Simulation summary

tetragonal Ta-Nb-Ru compound TaNbRu₆ (P4/mmm, No. 123) was studied in r²SCAN, where its average volume per atom equals 14.5 A^3/atom.
anatase-type zirconium oxide (I4₁/amd, No. 141) was studied in PBEsol (remark: without LO-TO splitting), where its highest phonon wavenumber at q = 0 (without LO–TO splitting) equals 612 cm^-1. As measured, ZrO2 (monoclinic, P21/c) has a highest zone-centre phonon of 757 cm⁻¹ (highest Raman-active mode, Raman spectroscopy).
rhombohedral potassium sodium bismuth bromide KNa₂BiBr₆ (R3, No. 146) (-0.8% biaxial strain in the (0001) plane) was studied in MACE-MPA-0 (machine-learned potential) (remark: without LO-TO splitting), where its highest phonon wavenumber at q = 0 (without LO–TO splitting) equals 161 cm^-1.
CuAl3As2S2 (P-4m2) was studied in PBEsol, where its directionally averaged hole effective mass (harmonic mean) equals 0.437 m₀, its Hill shear modulus equals 36.47 GPa, its VRH Young's modulus equals 95.02 GPa, its elastic constant C11 equals 144.2 GPa and its elastic constant C12 equals 36.62 GPa.
rhombohedral Si₄GePd₃ (R3, No. 146) was studied in PBEsol, where its elastic constant C11 equals 166.4 GPa, its elastic constant C12 equals 141.7 GPa, its elastic constant C13 equals 110.5 GPa, its elastic constant C33 equals 173.1 GPa and its elastic constant C44 equals 54.69 GPa.
Within SevenNet-0 (machine-learned potential), Ge5Si2C (P3m1) (-0.75% uniaxial strain along [11-20]) (remark: without LO-TO splitting) is found to have a highest phonon wavenumber at q = 0 (without LO–TO splitting) of 677 cm^-1.
tetragonal V-Mn-Ru compound VMnRu₂ (P4/mmm, No. 123) was studied in r²SCAN, where its computed band gap equals 0.00 eV.
YScCS (P-6m2) was studied in PET-OMAD-S (machine-learned potential), where its K0 equals 115 GPa.
cubic magnesium telluride (Fm3̄m, No. 225) (+1% biaxial strain in the (001) plane) was studied in PBEsol, where its average volume per atom equals 26.1 A^3/atom. Experimentally, unstrained MgTe (P63mc) has a volume of 33.00 Å³/atom (diffraction).
Within r²SCAN+SOC, BaLa2Ga3 (P4/mmm) (on the lattice of CaLa2Ga3) is found to have a density of states N(E) averaged over approximately EF ± 0.2 eV of 0.679 states/eV per atom.
Within MACE-MPA-0 (machine-learned potential), orthorhombic sodium potassium thallium bromide NaK₂TlBr₄ (Cmmm, No. 65) is found to have a Hill shear modulus of 7.59 GPa, a VRH Young's modulus of 19.74 GPa, a Γ-point frequency of the computational cell's topmost phonon branch of 136.6 cm^-1, a NaTl₃Br₄–NaK₃Br₄ mixing energy (Cmmm endmembers as reference) of -6.468 meV per atom, a ν (Hill average) of 0.300 and a polycrystalline longitudinal sound velocity of 2.692 km/s.
Within rSCAN, Cs2PtC2 (P-3m1) is found to have a formation energy per atom of -0.18 eV per atom.
Within r²SCAN+SOC, cubic Ni-Au-Zn compound NiAu₂Zn (Fm3̄m, No. 225) is found to have a density of states N(E) averaged over approximately EF ± 0.2 eV of 0.454 states/eV per atom.
cubic NaKInGaF₆ (F4̄3m, No. 216) was studied in MS1, where its average volume per atom equals 14.7 A^3/atom.
tetragonal Zr-Ag compound ZrAg₅ (P4/mmm, No. 123) was studied in PET-OMat-S (machine-learned potential), where its lowest ω_opt(Γ) (< 0 if imaginary) equals 57.79 cm^-1.
Within PBEsol, trigonal GaAl₃N₃As (P3m1, No. 156) (-0.8% biaxial strain in the (0001) plane) is found to have an average volume per atom of 12.9 A^3/atom.
spinel cadmium indate was studied in HSE06, where its computed band gap equals 2.53 eV.
cubic Nb-Mn-Fe-Sn compound NbMnFeSn (F4̄3m, No. 216) was studied in r²SCAN (remark: without LO-TO splitting), where its highest phonon wavenumber at q = 0 (without LO–TO splitting) equals 281 cm^-1.
tetragonal beryllium silver tin telluride BeAg₂SnTe₄ (I4̄, No. 82) was studied in LDA (remark: doubtful: the gap is so narrow that the bands may be inverted), where its directionally averaged hole effective mass (harmonic mean) equals 0.110 m₀.
tetragonal Hf₂N₂O (I4/mmm, No. 139) was studied in TM, where its computed minimum direct energy gap equals 2.307 eV.
trigonal MgZn₂S₂Se (P3m1, No. 156) (-0.5% biaxial strain in the (0001) plane) was studied in PBEsol, where its average volume per atom equals 21.2 A^3/atom.
Within PBEsol, monoclinic calcium tellurate (P2/c, No. 13) (on the lattice of CaWO4) (remark: without LO-TO splitting) is found to have a highest phonon wavenumber at q = 0 (without LO–TO splitting) of 798 cm^-1.
Sr2IBr3 (P-4m2) was studied in r²SCAN, where its directionally averaged hole effective mass (harmonic mean) equals 0.821 m₀.
Within MACE-MPA-0 (machine-learned potential), rhombohedral magnesium mercury zinc oxide Mg₂HgZn₂O₅ (R3m, No. 160) (remark: without LO-TO splitting) is found to have a highest phonon wavenumber at q = 0 (without LO–TO splitting) of 550 cm^-1.